| formula | symmetry | system | functional | remark | result | expt. |
|---|---|---|---|---|---|---|
| Br$_{2}$F$_{4}$GeRb$_{2}$ | I4/mmm, tetragonal | (100) in-plane biaxial strain of +1.5% | r2SCAN | - | average volume per atom 25.5 Å3/atom | - |
| KNa$_{2}$OPS$_{3}$ | Cm, monoclinic | (001)-plane biaxial strain: +4.5%, cell clamped out of plane | MACE-MPA-0 (machine-learned potential) | - | strain energy E$_{s}$ 12.85 meV/atom; ⟨σ$_{∥}$⟩ (tension positive) 1.799 GPa | - |
| GeN$_{4}$SiZn$_{2}$ | I-42m, tetragonal | -3% [001] uniaxial strain | GW (G0W0@r2SCAN) | - | theoretical minimum direct band gap 3.461 eV | - |
| Pb2Ag2SeTeF2 | P4mm | - | PBEsol | - | theoretical minimum direct band gap 1.241 eV | - |
| Cu$_{2}$Ti$_{3}$W | P4/mmm, tetragonal | - | PET-MAD-S 1.6 (machine-learned potential) | - | Voigt–Reuss–Hill shear modulus 36.91 GPa; polycrystalline Young's modulus (Hill) 101.5 GPa; elastic constant C$_{11}$ 164.7 GPa; elastic constant C$_{12}$ 137.6 GPa; elastic constant C$_{13}$ 117.6 GPa; elastic constant C$_{33}$ 150.1 GPa | - |
| STi | Cmcm, orthorhombic | - | PBEsol | - | average volume per atom 14.3 Å3/atom | STi (R-3m): volume 14.86 Å³/atom (diffraction) |
| AlIn$_{3}$ | Cmmm, orthorhombic | - | LDA (VWN) | doubtful | Fermi-surface average of v$_{F}$ 11.94 10⁵ m/s | - |
| TaNb2Cr2Mo | Cmmm | +2.4% biaxial strain in the (010) plane | TM | - | mean density of states in a window of roughly ±0.2 eV centred on E$_{F}$ 0.836 states/eV per atom; strain energy E$_{s}$ 17.20 meV/atom; ⟨σ$_{∥}$⟩ (tension positive) 7.311 GPa | - |
| HfRhScZn | P4mm, tetragonal | - | optB88-vdW | doubtful | mean density of states in a window of roughly ±0.2 eV centred on E$_{F}$ 0.866 states/eV per atom; Fermi-surface average of v$_{F}$ 2.885 10⁵ m/s | - |
| delafossite CuInO$_{2}$ | R-3m, rhombohedral | +0.5% [0001] uniaxial strain | GW (G0W0@PBEsol) | - | theoretical electronic band gap 1.41 eV | - |
| WNi3Zn2 | P4/mmm | - | PBEsol | - | E$_{f}$ -0.19 eV per atom | - |
| L12 GeNi$_{3}$ | Pm-3m, cubic | - | PBEsol | - | average volume per atom 10.9 Å3/atom | - |
| ClPSe | P3m1, trigonal | - | PBEsol+D3 | - | hole effective mass m$_{h}$* harmonically averaged over directions 0.798 m_0; Voigt–Reuss–Hill shear modulus 24.02 GPa; polycrystalline Young's modulus (Hill) 59.68 GPa; elastic constant C$_{11}$ 111.0 GPa; elastic constant C$_{12}$ 28.36 GPa | - |
| PbSiC | P-3m1 | - | PET-OMat-S (machine-learned potential) | - | average volume per atom 22.2 Å3/atom | - |
| AsCZr$_{2}$ | R3m, rhombohedral | with the lattice vectors of Ti$_{2}$CAs | r2SCAN | - | ab-plane electron-phonon resistivity at 300 K 30.30 μΩ·cm; ρ$_{ph}$(300 K) along c 24.24 μΩ·cm; electron-phonon interaction constant lambda 0.679; electron mean free path (EMFP) at 300 K 3.877 nm | - |
| InAl5P6 | C222 | on the lattice of InAl5As6 | LDA | - | theoretical electronic band gap 1.66 eV | - |
| Cd$_{4}$SSe$_{2}$Te | Cmmm, orthorhombic | - | SevenNet-l3i5 (machine-learned potential) | - | E$_{f}$ -0.42 eV per atom | - |
| AsPSc$_{2}$Se$_{8}$ | P1, triclinic | - | MVS | doubtful | conduction-band effective mass 0.75 m_0 | - |
| IPRb$_{4}$ | R-3m, rhombohedral | - | PET-OMat-S (machine-learned potential) | - | softest optical mode frequency at q = 0 (negative if unstable) 37.82 1/cm | - |
| antifluorite ORb$_{2}$ | - | - | HSE06+BSE | - | E$_{b}$^exc of the direct-exciton ground state 0.616 eV; energy of the first bright exciton 2.731 eV; real part of the complex refractive index at 589 nm with excitonic effects 2.160 | - |
| SnZr$_{3}$ | Pm-3m, cubic | - | HISS | - | theoretical electronic band gap 0.00 eV | SnZr3 (A15, Pm-3n): band gap 0 eV (a metal, no gap) |
| N$_{2}$SSbSe | C2/m, monoclinic | - | r2SCAN+D3(BJ)+SOC | - | mean density of states in a window of roughly ±0.4 eV centred on E$_{F}$ 0.325 states/eV per atom | - |
| CoGeIrMn | F-43m, cubic | under an applied pressure of 6 GPa | HSE06 | - | average volume per atom 12.9 Å3/atom | - |
| Al$_{2}$O$_{6}$Sr$_{3}$ | I4/mmm, tetragonal | - | PBEsol | - | theoretical electronic band gap 2.03 eV | Al2O6Sr3 (Pa-3): band gap 6.3 eV |